Simulation summary

crystal  space group  case  functional  remark  result  measured
Cu2MgO3  Cmmm, orthorhombic  -  PBEsol+DMFT  -  largest local d moment surviving at long times in the paramagnet 0.734 Bohr magnetons; maximum equal-time d-shell moment 0.903 Bohr magnetons  -
Co2TiZr  Fm-3m, cubic  -  DFT-r2SCAN  -  magnetic moment 0.5 μ_B/atom  -
Co2TiAs2  P-3m1, trigonal  +1.5% axial strain in the [1-100] direction  PBEsol+DMFT  -  largest local d moment surviving at long times in the paramagnet 0.178 Bohr magnetons; maximum equal-time d-shell moment 1.619 Bohr magnetons; quasi-particle mass in units of the bare band mass 1.347  -
CsNpCuS3  Cmcm  +3% uniaxial strain along [010]  DFT-PBEsol  -  magnetic moment 0.5 μ_B/atom  -
Ir3Fe  Pm-3m, cubic  -  DFT-PBEsol  -  density of electronic states g(E) within roughly 0.4 eV on either side of the Fermi level 1.103 states/eV per atom; max. atomic spin moment ms 2.239 Bohr magnetons  -
In2F3  C2/m, monoclinic  -  DFT-HSE06  -  enthalpy of formation -2.1 eV atom⁻¹  -
Ag15P4S16Cl3  I-43d, cubic  +3% equibiaxial strain in (110)  DFT-PBEsol  doubtful: the cells may differ in a second way, such as a distortion that only some of them made, so their differences needn't come from the stated change  volume per atom 21 A^3/atom  unstrained Ag15P4S16Cl3 (I-43d): volume 21.49 Å³/atom (diffraction)
tetragonal perovskite lead(II) titanate  -  +1.5% shear deformation between [110] and [001]  HISS  doubtful  electron band mass 1.06 mₑ  -
TaHf2Se4Te2  C2/m, monoclinic  -  HSE06+D3(BJ)  doubtful: it includes the strain energy of another functional's geometry  enthalpy of formation -1.1 eV atom⁻¹  -
Ni3Pt2Co3Fe8  Amm2, orthorhombic  +1.6% biaxial strain in (100), no Poisson relaxation  DFT-r2SCAN  -  calculated band gap 0.0 eV  -
Ga2InNAs2  P3m1, trigonal  -  OFR2  -  calculated band gap 0.0 eV  -
Ag4Ni5  I4/mmm  -  PBEsol+DMFT  -  largest local d moment surviving at long times in the paramagnet 0.380 Bohr magnetons; maximum equal-time d-shell moment 1.040 Bohr magnetons; quasi-particle mass in units of the bare band mass 2.426  -
PbScIO6  P312, trigonal  -  MACE-MPA-0 (machine-learned potential)  -  enthalpy of formation -1.7 eV atom⁻¹  -
CuAgPdSe4  Imma, orthorhombic  -  WC  -  calculated band gap 0.0 eV  -
Zr4In2AlGa  Cmmm  -  DFT (LDA)  -  density of electronic states g(E) within roughly 0.4 eV on either side of the Fermi level 0.700 states/eV per atom  -
PbTi3O7  P21/m  -2% uniaxial strain along [100]  HSEsol  -  calculated band gap 3.2 eV  -